Simulation summary

As measured, unstrained InSb (zincblende, F-43m) has a band gap of 0.18 eV (298 K).
Q: What does r²SCAN give for wurtzite InSb (space group P63mc) (+3.38% shear strain between [11-20] and [0001]) (remark: doubtful: the gap is so narrow that the bands may be crossed or inverted)?
A: The theoretical smallest direct gap is 0.100 eV.

Task: estimate the SevenNet-l3i5+D3(BJ) (machine-learned potential) result for cesium magnesium iridium chloride (CsMgIrCl6) (space group P312).
Answer: bulk modulus 24 GPa

Task: estimate the r²SCAN result for sodium niobium selenide (NaNbSe2) (space group P-6m2).
Answer: theoretical band gap 0.58 eV

Q: What does HSE give for CuInSTe (space group R3m) (remark: doubtful)?
A: The mean Fermi velocity is 3.703 10⁵ m/s.

Experiment gives unstrained ZnGeN2 (beta-NaFeO2-type orthorhombic, Pna21) a band gap of 3.4 eV (powder, UV-vis diffuse reflectance).
Task: estimate the r²SCAN result for beta-NaFeO2-type zinc germanium dinitride (under uniaxial strain of +1% in the [001] direction).
Answer: theoretical smallest direct gap 2.190 eV

Q: What does evGW0@r²SCAN give for K2TeBrCl5 (space group I4mm) (under uniaxial strain of -2.4% in the [100] direction)?
A: The theoretical band gap is 4.14 eV.

Q: What does HISS give for the V-Pd compound VPd7 (space group Fm-3m)?
A: The volume is 15.2 Å³/atom.

Q: What does HSE give for FeWP2 (space group P63/mmc)?
A: The theoretical band gap is 0.00 eV.